Computed values

## Zn(OH)F (zinc hydroxyfluoride) (space group Pnma)
r2SCAN results
net moment: 0.0 μB/atom

## Rb2Ag2SiS4 (space group Fddd)
r2SCAN+rVV10 results
density: 3.93 g/cm³
energy above competing phases: -1 meV/atom
cohesive energy: 3.71 eV/atom

## Al5Sc4La (space group R-3m), spin polarization neglected
r2SCAN results
bulk modulus: 71 GPa

## TcKCl3 (space group C2/c)
r2SCAN+rVV10 results
volume: 25 Å³/atom

## AuCa3Ba2Sb3 (space group P63/mcm), spin polarization neglected
r2SCAN results
density: 5.24 g/cm³
cohesive energy: 3.53 eV/atom
states at Fermi level: 0.05 per eV per atom

## Cs2MoO4 (cesium molybdate) (space group P-3m1)
PBE results
energy of formation: -2.1 eV/atom
observed: Cs2MoO4 (Pnma): formation enthalpy -1515 kJ/mol (powder, 298.15 K, solution calorimetry in CsOH solution)

## Tl2MoSiF6 (space group Fm-3m)
HSE06 results
net moment: 0.0 μB/atom

## Ni2Sc2Ge (space group P4/mbm)
r2SCAN results
density: 5.97 g/cm³
energy above competing phases: 140 meV/atom
cohesive energy: 4.82 eV/atom
states at Fermi level: 0.54 per eV per atom

## HgCuSc2 (space group Fm-3m)
r2SCAN, quasi-harmonic to first order results
mean linear thermal expansion at 300 K by r2SCAN: 13.6 10⁻⁶/K
mean linear thermal expansion from 300 to 1000 K by r2SCAN: 14.0 10⁻⁶/K
mean Grüneisen parameter at 300 K by r2SCAN: 1.76

## NbAuI6 (space group C2/m)
HSE06 results
theoretical band gap: 1.0 eV

## AuNbGe (space group Pnma)
r2SCAN results
density: 11.73 g/cm³
energy above competing phases: 177 meV/atom
cohesive energy: 4.71 eV/atom
states at Fermi level: 0.18 per eV per atom

## K2SnS3 (space group Pnma)
r2SCAN results
net moment: 0.0 μB/atom